| Formula | Space group | System | experiment | Functional | Remark | Result |
|---|---|---|---|---|---|---|
| RbRaBr3 | Pnma | - | - | HSE06 hybrid DFT | - | calculated least direct gap 5.27 eV |
| Y3O4Cl | R-3m | - | - | r2SCAN+rVV10 | - | shear modulus 27.9 GPa; Young's modulus 74.5 GPa |
| lithium nickel oxide | C2/c, monoclinic | - | LiNiO2 (R-3m): band gap 0.4 eV (powder) | HSE06 hybrid DFT | - | calculated band gap 1.89 eV |
| CuLiO2 | R-3m, rhombohedral | - | - | r2SCAN+rVV10 | - | density 5.03 g/cm³; energy above competing phases 15 meV/atom; cohesive energy 4.17 eV/atom |
| inverse spinel copper ferrite | Imma, orthorhombic | - | CuFe2O4 (phase not stated): saturation magnetisation 0.17 T (298 K) | HSE06 hybrid DFT | - | largest atomic moment 3.95 μB; magnetisation 0.16 T |
| Fe3B | Cmcm | - | - | GGA-PBE | - | net magnetic moment 1.48 μB/atom |
| FeCoSr3O7 | I4mm, tetragonal | share: 15 | - | HSE06 with 15% exact exchange | - | band gap by HSE06 with 15% exact exchange 0.00 eV |
| SrTa2F12 | P2/m | - | - | HSE06 hybrid DFT | - | calculated band gap 8.09 eV |
| PbCo2Sc2 | P4/mbm, tetragonal | - | - | r2SCAN meta-GGA | - | largest atomic moment 1.45 μB; magnetisation 0.24 T; size of the spin polarisation at Fermi level 5 %; lead of parallel spins over the best other order 3 meV per magnetic atom |
| MoCu3Cl6 | R-3, rhombohedral | - | - | r2SCAN+rVV10 | - | net magnetic moment 0.00 μB/atom |
| RuMn3H | Cmcm, orthorhombic | - | - | r2SCAN meta-GGA | - | net magnetic moment 0.84 μB/atom |
| Rh3Cu5O8 | R-3m, rhombohedral | - | - | r2SCAN meta-GGA | the magnetic order is undecided | net magnetic moment 0.12 μB/atom |
| BeCa2N2 | Ibam, orthorhombic | - | - | DD-RSH-CAM | - | calculated excess of the least direct gap over the band gap by DD-RSH-CAM 0.00 eV |
| VCrLiTe3 | R3c, rhombohedral | - | - | r2SCAN+rVV10 | - | density 6.04 g/cm³; energy above competing phases 29 meV/atom; cohesive energy 3.65 eV/atom; states at Fermi level 0.15 per eV per atom |
| FeCoBa3O7 | P1, triclinic | - | - | r2SCAN meta-GGA | - | volume 17.0 Å³/atom |
| YKP2O6 | P-31c, trigonal | - | - | r2SCAN meta-GGA | - | density 3.16 g/cm³; energy above competing phases 52 meV/atom; cohesive energy 5.69 eV/atom |
| PtMgCe | P-62m, hexagonal | - | - | GGA-PBE | - | largest atomic moment 0.62 μB; magnetisation 0.13 T; size of the spin polarisation at Fermi level 40 %; lead of parallel spins over the best other order 5 meV per magnetic atom |
| CuNa4O4 | Cmcm, orthorhombic | - | - | r2SCAN+rVV10 | - | net magnetic moment 0.00 μB/atom |
| CoCuSrF7 | C2/c, monoclinic | - | - | HSE06 hybrid DFT | - | largest atomic moment 3.14 μB; magnetisation 0.00 T; lead of parallel spins over the best other order -23 meV per magnetic atom |
| TlRbO2 | R-3m, rhombohedral | - | - | r2SCAN meta-GGA | - | volume 16.8 Å³/atom |
| CsLiCd2S3 | Pmm2 | - | - | HSE06 hybrid DFT | - | calculated least direct gap 2.38 eV; density 4.15 g/cm³; energy above competing phases 78 meV/atom |
| IrMnP | Pnma, orthorhombic | - | - | r2SCAN meta-GGA | - | self-consistent anisotropy field in r2SCAN 1.3 T; self-consistent magnetic hardness κ in r2SCAN 0.80; self-consistent bound on the energy product in r2SCAN 200 kJ/m³; magnetisation μ0M in r2SCAN 1.00 T |
| thallium triiodide | Pmma, orthorhombic | - | - | r2SCAN+rVV10 | - | net magnetic moment 0.00 μB/atom |
| Ag2IBr | Pna2_1, orthorhombic | - | - | r2SCAN+rVV10 | - | volume 32.0 Å³/atom |